First-principles data

With PBEsol+DMFT, we obtain for tetragonal scheelite lutetium niobate a largest long-lived d-shell local moment in the paramagnetic state of 0.000 Bohr magnetons and an instantaneous d-shell moment (maximum over sites) of 1.377 Bohr magnetons.
With HSE06 hybrid DFT, we obtain for monoclinic ordered Na0.5Li0.5AuPbTe2 in P2, #3 a lowest zone-center optical phonon frequency (negative if imaginary) of 25.96 1/cm.
Calculations on tetragonal Ga2Hf2MoV in P-4m2, #115 with PET-OMat-S (machine-learned potential) yield a bulk modulus B0 of 148 GPa.
With DFT (PBEsol), we obtain for CdTiO3 in Cmc21 a lowest zone-center optical phonon frequency (negative if imaginary) of -97.94 1/cm, a one-third of the trace of the high-frequency dielectric tensor of 6.783 and a directionally averaged long-wavelength refractive index of 2.604.
Calculations on tetragonal AuRh2Zr in P4/mmm, #123 with HSE12s yield a lowest zone-center optical phonon frequency (negative if imaginary) of 119.2 1/cm.
Calculations on orthorhombic ordered RbKSe0.5S0.5 in Pmn21, #31 (-1% biaxial strain in the (010) plane) with DFT (PBEsol) (remark: without LO-TO splitting) yield a highest Γ-point phonon frequency of 189 1/cm.
With rSCAN, we obtain for CsCl-type MnNi (+1.6% uniaxial strain along [110]) a density of states within about 0.2 eV of the Fermi energy of 0.542 states/eV per atom, an average vF of 4.150 10⁵ m/s, a spin polarization around the Fermi energy of -41.04 % and a max. atomic spin moment ms of 3.854 Bohr magnetons.
With r2SCAN meta-GGA, we obtain for trigonal AlRh2Si2 in P-3m1, #164 (on the lattice of Ni2AlSi2) a density of states within about 0.2 eV of the Fermi energy of 0.177 states/eV per atom.
Calculations on tetragonal GeLuZr in P4/nmm, #129 (on the lattice of ScZrGe) with HSE06 hybrid DFT yield a calculated band gap Eg of 0.00 eV.
With MS1, we obtain for Pb2CaSbBr2Cl in P4/mmm a volume per atom of 34.3 Å³ per atom.
Calculations on V2RhC in R-3m with r²SCAN+SOC yield a formation energy of -0.57 eV atom⁻¹.
Calculations on orthorhombic ordered Ge0.2Si0.8C in Imm2, #44 with DFT (PBEsol) yield a volume per atom of 10.6 Å³ per atom.
With vdW-DF-cx, we obtain for monoclinic nickel diphosphide (+1.5% biaxial strain in the (010) plane) a volume per atom of 14.8 Å³ per atom. When unstrained NiP2 (C2/c) is measured, the volume is 14.50 Å³/atom (diffraction).
With HSE12s, we obtain for tetragonal LuP2Ti2Zr in I4mm, #107 a volume per atom of 17.0 Å³ per atom.
Calculations on Pb4GeSn3 in Amm2 with r²SCAN+rVV10 yield a formation energy of 0.18 eV atom⁻¹.
Calculations on orthorhombic CuIrW2 in Cmmm, #65 with r2SCAN meta-GGA yield a volume per atom of 14.4 Å³ per atom.
With PET-MAD-S 1.6 (machine-learned potential), we obtain for hexagonal N2SnTi3 in P63/mmc, #194 a VRH shear modulus G of 95.95 GPa, an E_VRH of 240.4 GPa, a C11 of 280.6 GPa, a C12 of 88.44 GPa, a C13 of 109.4 GPa and a C33 of 283.5 GPa.
Calculations on tetragonal AgEuFS in P4/nmm, #129 with r2SCAN meta-GGA yield a density of states within about 0.2 eV of the Fermi energy of 2.163 states/eV per atom, a spin polarization around the Fermi energy of 98.50 % and a max. atomic spin moment ms of 6.769 Bohr magnetons.
Calculations on BiTeS2 in C2 with PET-OMat-S+D3(BJ) (machine-learned potential) yield a bulk modulus B0 of 20 GPa.
Calculations on CsGeSbCl6 in P312 with PET-OMAD-S (machine-learned potential) yield a formation energy of -1.15 eV atom⁻¹.
Calculations on Ba2SrCa3Mg6 in C2/m with DFT (PBEsol) yield a density of states within about 0.4 eV of the Fermi energy of 0.880 states/eV per atom, a VRH shear modulus G of 11.94 GPa, an E_VRH of 30.15 GPa, a maximum zone-centre phonon frequency ω_max of the modelled cell of 185.9 1/cm, a BaCaMg2–SrCaMg2 mixing energy (P4/mmm endmembers as reference) of 0.797 meV/atom and a Poisson's ratio νH in the Hill approximation of 0.263.
Calculations on trigonal AgAlS2 (silver aluminum sulfide) in P3m1, #156 (+0.5% biaxial strain in the (10-10) plane) with PET-OMAD-S (machine-learned potential) (remark: without LO-TO splitting) yield a highest Γ-point phonon frequency of 440 1/cm.
Calculations on monoclinic ordered SnS0.6Te0.4 in C2/m, #12 with AK13 yield a calculated band gap Eg of 0.57 eV.
With TM, we obtain for rhombohedral HgIn4SSb4 in R3m, #160 a formation energy of -0.05 eV atom⁻¹.
Calculations on tetragonal F6InK2Na in I4/m, #87 (on the lattice of Rb2NaInF6) with DFT (PBEsol) yield a mean NN distance of 2.242 Å and an average K-site bond length (12 nearest neighbors) of 3.085 Å.
With WC, we obtain for La4Ag2O in I4/mmm a volume per atom of 26.6 Å³ per atom.
Calculations on monoclinic ordered Si0.5Ge0.5O2 in Cc, #9 (+1.6% biaxial strain in the (001) plane) with r2SCAN meta-GGA yield an a-axis length of 5.072 Å, a b-axis length of 9.008 Å, a c lattice constant of 8.383 Å, a D_calc of 2.856 g/cc, a shortest bond length from Si to its first coordination sphere of 1.619 Å and an out-of-plane strain ε⊥ for the (001) orientation of -0.364 %.
With r2SCAN meta-GGA, we obtain for hexagonal AgGe2La2Zn in P-6m2, #187 a density of states within about 0.2 eV of the Fermi energy of 0.783 states/eV per atom, an unscreened plasma energy averaged over polarisation directions of 2.778 eV, an ab-plane unscreened plasma frequency of 3.167 eV, a c-axis unscreened plasma energy of 1.759 eV, a bulk resistivity × MFP, directional mean of 19.09 10⁻¹⁶ Ω m² and a basal-plane ρλ of 15.46 10⁻¹⁶ Ω m².
With r2SCAN meta-GGA, we obtain for cubic Au3BLa in Pm-3m, #221 a volume per atom of 19.2 Å³ per atom.
With MGGAC, we obtain for orthorhombic Al3AsSb2 in Imm2, #44 a CBM effective mass of 0.37 m_0.
Calculations on orthorhombic AuCuRhY in Pmmm, #47 with r²SCAN+SOC yield a volume per atom of 16.8 Å³ per atom.
With r2SCAN meta-GGA, we obtain for monoclinic ordered MgSe0.75Te0.25 in Cm, #8 (-1% uniaxial strain along [010]) a total (electronic + ionic) dielectric constant of 7.0.